KBiHf2O6 (Pmm2), +1.5% uniaxial strain along [010] by HSE06@PBE => calculated smallest direct gap 4.847 eV
Cs2Te3 (Cmc21) by PBE0@PBE => calculated smallest direct gap 1.568 eV
15R-silicon carbide, +1% uniaxial strain along [0001], other dimensions held by WC => calculated smallest direct gap 3.172 eV; vs experiment: unstrained SiC (cubic, F-43m): smallest direct gap 6.0 eV (300 K)
cubic CsPbBr3 (Pm-3m) by PBE => calculated smallest direct gap 1.788 eV
rock-salt cesium chloride, at 6 GPa by HSE06@PBE => calculated smallest direct gap 5.941 eV; vs experiment: CsCl (Pm-3m) at ambient pressure: band gap 8.3 eV
Br2CaCsI (P4/mmm, #123) by HSE06 => calculated smallest direct gap 5.476 eV
hafnium tin sulfide HfSnS4 (P-3m1, #164) by GW (G0W0 from PBE) => calculated smallest direct gap 2.511 eV
yttrium scandium aluminum nitride YScAl2N4 (C2/m, #12) by PBE0 => calculated smallest direct gap 3.590 eV
barium mercury tin selenide BaHg2SnSe4 (I222, #23) by PW91 (remark: doubtful: the gap is so narrow that the bands may be crossed or inverted) => calculated smallest direct gap 0.133 eV
cesium calcium tin bromide Cs2CaSnBr6 (P4/mmm, #123), at 2 GPa by HSE06@PBE => calculated smallest direct gap 1.411 eV
ordered Ge0.5Si0.5O2 (Cmmm, #65), on the lattice of HfSiO4 by GW (G0W0 from PBEsol) => calculated smallest direct gap 2.367 eV
Na2HCl (R-3m), -0.5% biaxial strain in the (10-10) plane by HSE06@PBE => calculated smallest direct gap 5.100 eV
Ge2O6TiZr (R3m, #160), +1.2% uniaxial strain along [0001] by rSCAN => calculated smallest direct gap 2.900 eV
ordered Hf0.25Zr0.75O2 (I-42m, #121), at 12 GPa by PBE => calculated smallest direct gap 4.195 eV
ScGa2AlO6 (R3), +2.4% uniaxial strain along [0001], other dimensions held by PBE => calculated smallest direct gap 4.097 eV
CdZn3S3Se (R3m), +3% biaxial strain in the (0001) plane by GW (G0W0 from PBE) => calculated smallest direct gap 2.094 eV
rubidium lutetium sulfide RbLuS2 (R-3m, #166), on the lattice of CsLuS2 by HSE06@PBE => calculated smallest direct gap 3.582 eV
ordered W0.75Mo0.25O3 (P4mm, #99) by GLLB-SC => calculated smallest direct gap 1.830 eV
In2GaAlO6 (R3), +4.5% biaxial strain in the (10-10) plane, other dimensions held by PBEsol => calculated smallest direct gap 1.563 eV
Li2CdSiTe4 (I-4), +4.5% shear strain between [100] and [001] by HSE06 => calculated smallest direct gap 2.485 eV
HfZrO4 (I41/a) by PW91 => calculated smallest direct gap 4.297 eV
ordered Sn0.5Si0.5O2 (I-4, #82) by GW (G0W0 from PBE) => calculated smallest direct gap 6.255 eV
Al2BaCa3Nb2O12 (I4mm, #107), on the lattice of BaSr3Al2Nb2O12 by HSE06@PBE => calculated smallest direct gap 3.030 eV
2H-PbI2 (P-3m1), -3.6% biaxial strain in the (0001) plane by PBEsol+D3(BJ) => calculated smallest direct gap 1.956 eV; vs experiment: unstrained PbI2 (hexagonal, P-3m1): band gap 2.32 eV (298 K)
rock-salt lead telluride by B3LYP => calculated smallest direct gap 1.627 eV; vs experiment: smallest direct gap 0.32 eV (rocksalt, 300 K)
C2HfSi (P3m1, #156) by GLLB-SC => calculated smallest direct gap 1.915 eV
Janus SSeSn, -1.6% biaxial strain in the (0001) plane by HSE06@PBE => calculated smallest direct gap 2.107 eV
SnTe2O6 (Pa-3) by B3LYP => calculated smallest direct gap 5.278 eV
yttrium scandium aluminum nitride Y6ScAlN8 (P2/m, #10) by HSE06 => calculated smallest direct gap 1.162 eV
tetragonal perovskite barium titanate, at 4 GPa by GW (G0W0 from PBE) => calculated smallest direct gap 3.566 eV; vs experiment: BaTiO3 (tetragonal, P4mm) at ambient pressure: smallest direct gap 3.05 eV (single crystal, 298 K, from k^2 extrapolation, optical absorption edge)
2H β-gallium selenide by HSEsol => calculated smallest direct gap 1.638 eV; vs experiment: smallest direct gap 1.97 eV (powder, diffuse reflectance)
β-cristobalite silica (Fd-3m, #227), +3.6% uniaxial strain along [001] by HSE06@PBE => calculated smallest direct gap 7.135 eV; vs experiment: unstrained SiO2 (P42/mnm): optical gap 8.75 eV (single crystal, 290 K, optical absorption threshold)